ordered In0.25Al0.75N in P6_3mc, No. 186; r2SCAN; ρ: 4.52 g/cm3; E_hull (compound itself excluded from the hull): 40 meV/atom; atomisation energy per atom: 5.25 eV per atom
HfNb3TeS in P4mm, No. 99; r2SCAN; ΔEf: -0.71 eV per atom
NbVMoAu in P4/nmm; PBEsol; volume: 15.8 A^3/atom
Ca2Fe3RuGe4 in P1, No. 1; r2SCAN; volume: 17.4 A^3/atom
Y3O4 in C2/m, No. 12; r2SCAN; volume: 14.9 A^3/atom
Mn2Si3O8 in P-1, No. 2; r2SCAN; ρ: 3.18 g/cm3; E_hull (compound itself excluded from the hull): 22 meV/atom; atomisation energy per atom: 6.00 eV per atom
Mg3Be4CO2N2 in R-3m; r2SCAN; bulk modulus B: 185 GPa
CoMoTeO6 in P2_12_12, No. 18; r2SCAN+U+rVV10; calculated energy band gap: 2.72 eV
CaFe2N3 in Cmc2_1, No. 36, double counting: fixed, bands: pbesol, kelvin: 600; PBEsol+DMFT at 600 K with a fixed double counting, paramagnetic; paramagnetic DMFT band gap: 0.0 eV; ratio of the DMFT effective mass to the band mass: 1.93; γ per formula unit (DMFT): 17.9 mJ/(mol K²); largest long-lived local moment along one axis in paramagnetic DMFT: 0.92 μ_B; max. local √⟨m_z²⟩ (DMFT): 2.13 μ_B
W2NiC2 in Fmm2; r2SCAN (remark: the magnetic order is undecided); net magnetic moment μ: 0.06 μB per atom
ZnCoO2 in Pmn2_1, No. 31; r2SCAN+U; ρ: 5.46 g/cm3; E_hull (compound itself excluded from the hull): 4 meV/atom
TiMn2 in R-3m, No. 166; r2SCAN; ΔEf: -0.10 eV per atom; vs experiment: TiMn2 (P63/mmc): formation enthalpy -86.75 kJ/mol, or -0.2997 eV/atom (298 K, drop calorimetry)
GdCo in R-3m, No. 166; r2SCAN; modulus of rigidity: 22 GPa; tensile modulus: 58 GPa
TiV2O4 in P6_3mc, No. 186; r2SCAN+U; ρ: 4.51 g/cm3; E_hull (compound itself excluded from the hull): 46 meV/atom
GeV4O8 in F-43m, No. 216; r2SCAN; ρ: 4.81 g/cm3; E_hull (compound itself excluded from the hull): 119 meV/atom; atomisation energy per atom: 5.84 eV per atom
Cr2GaGe in I4/mcm; r2SCAN; calculated energy band gap: 0.00 eV
GaTi4SbO12 in P21212, (121) surface; r2SCAN (remark: may be polar); specific surface energy: 1.37 J m-2
Bi4Fe2O9 in R3; HSE06; calculated minimum direct energy gap: 3.03 eV
MgGa2SnO6 in Pna2_1, No. 33; r2SCAN; ρ: 5.66 g/cm3; atomisation energy per atom: 4.96 eV per atom
ordered Ba0.5Ca0.5SnSb2 in Pmc2_1, No. 26; r2SCAN; ΔEf: -0.59 eV per atom
MgMnTa2Se6 in P3, No. 143; r2SCAN+rVV10; ρ: 6.96 g/cm3; E_hull (compound itself excluded from the hull): 46 meV/atom; density of states at the Fermi energy: 0.36 per eV per atom
Lu2NiO4 in P2_1/c, No. 14; r2SCAN+U; maximum on-site magnetic moment: 1.69 μ_B; μ_0M_s: 0.00 T; E(lowest non-FM order) − E(FM): -1 meV per magnetic atom
ZnGaCN3 in Cc, No. 9; r2SCAN+rVV10; volume: 10.4 A^3/atom
Ba5LaRu2Nb8O30 in P4/m, No. 83; r2SCAN; ρ: 5.95 g/cm3; E_hull (compound itself excluded from the hull): 27 meV/atom; atomisation energy per atom: 6.47 eV per atom; density of states at the Fermi energy: 0.07 per eV per atom